Computed values

vacancy-ordered double perovskite Cs2SnBr6 (Fm-3m), cell and ions relaxed in r2SCAN+rVV10 by G0W0@r2SCAN → theoretical energy gap 3.65 eV
lacunar spinel GaMo4S8 (F-43m) by PBE → spin moment at the Mo site 0.16 Bohr magnetons
cubic BaTiO3 (Pm-3m) by HSE06+D3 → elastic constant C33 350 GPa, elastic constant C44 144 GPa, elastic constant C66 144 GPa [experiment: C44 = 108 GPa (cubic, single crystal, paraelectric phase)]
CrB-type YSi by PBE+D3 → unit-cell parameter a 4.234 angstrom, b-axis lattice constant 10.441 angstrom, unit-cell parameter c 3.798 angstrom [experiment: a = 4.26, b = 10.53, c = 3.83 Å (orthorhombic Cmcm, 300 K, powder XRD, on the paper's own axes)]